## zircon-type VTmO4
DFT (r2SCAN) results
volume: 12.8 Å^3/atom
experimental value: volume = 12.66 Å³/atom (diffraction)

## Cs4RbTh10Ga24 (space group Pmma)
r2SCAN+rVV10 results
volume: 28.9 Å^3/atom

## Nb3YO6 (space group R-3c, no. 167)
DFT (r2SCAN) results
volume: 12.8 Å^3/atom

## Ga2Zn3MgSb2N8 (space group P1, no. 1)
r2SCAN+rVV10 results
volume: 12.5 Å^3/atom

## Rh15Ni48Ca (space group P-6m2, no. 187)
DFT (r2SCAN) results
volume: 11.6 Å^3/atom

## MoNbO4 (space group P-1, no. 2)
DFT (r2SCAN) results
volume: 11.4 Å^3/atom

## Te24O49 (space group P1)
r2SCAN+rVV10 results
volume: 15.2 Å^3/atom

## Cu3Ti2TaO8 (space group C2/m)
DFT (r2SCAN) results
volume: 12.7 Å^3/atom

## SrCaHf2O6 (space group P21/m)
r2SCAN+rVV10 results
volume: 13.1 Å^3/atom

## RbGeON (space group Ima2, no. 46)
hybrid DFT (HSE06) results
volume: 16.0 Å^3/atom

## RhCaGe3 (space group Pm-3n, no. 223)
DFT (PBEsol) results
volume: 17.9 Å^3/atom

## Al2MgC2 (space group P4_2/nmc, no. 137)
HSEsol results
volume: 12.0 Å^3/atom
experimental value: Al2MgC2 (P-3m1): volume = 11.49 Å³/atom (298 K, diffraction)

## Sn5Zn5MnSiSb3As9 (space group P1, no. 1)
r2SCANh results
volume: 26.2 Å^3/atom

## CuLuTeSe (space group P3m1, no. 156)
DFT (r2SCAN) results
volume: 25.1 Å^3/atom

## LuHO (space group Pnma, no. 62)
DFT (r2SCAN) results
volume: 11.7 Å^3/atom

## Ca7Mn16BeAs16 (space group Cm)
hybrid DFT (HSE06) results
volume: 22.1 Å^3/atom

## VMgO2 (space group R-3m, no. 166)
HSEsol results
volume: 9.3 Å^3/atom

## IrPS (space group P2_13, no. 198)
hybrid DFT (HSE06) results
volume: 14.9 Å^3/atom

## ZnCuRbTe2 (space group I-4m2, no. 119)
r2SCAN+rVV10 results
volume: 27.6 Å^3/atom

## Hf4ZrNi15 (space group P4/mmm)
DFT (r2SCAN) results
volume: 12.7 Å^3/atom

## YBi11W4Te4O42 (space group P1)
r2SCAN+U results
volume: 13.3 Å^3/atom

## Cu3SiTe4 (space group I-42m)
r2SCAN+rVV10 results
volume: 25.2 Å^3/atom

## RuCo14Sr8LiO32 (space group Pm, no. 6)
r2SCAN+U results
volume: 11.2 Å^3/atom

## Ni3Fe5 (space group P4/mmm, no. 123)
DFT (r2SCAN) results
volume: 11.3 Å^3/atom

## BeSe (space group R3m)
HSE06+D3 results
volume: 16.4 Å^3/atom

## PoO2 (space group Fm-3m)
DFT (r2SCAN) results
volume: 13.5 Å^3/atom
experimental value: volume = 14.93 Å³/atom (diffraction)

## Zn4Mg15O19 (space group P6_3, no. 173)
hybrid DFT (HSE06) results
volume: 11.8 Å^3/atom

## HfScC (space group Pnma, no. 62)
DFT (r2SCAN) results
volume: 16.8 Å^3/atom

## K2NaBiO4 (space group P2/c)
r2SCAN+rVV10 results
volume: 15.2 Å^3/atom

## ZrSc4N4 (space group C2/m, no. 12)
revTPSS results
volume: 12.9 Å^3/atom

## K3LiSi4 (space group P213)
hybrid DFT (HSE06) results
volume: 29.6 Å^3/atom

## V2MnSi6 (space group C222)
DFT (r2SCAN) results
volume: 12.1 Å^3/atom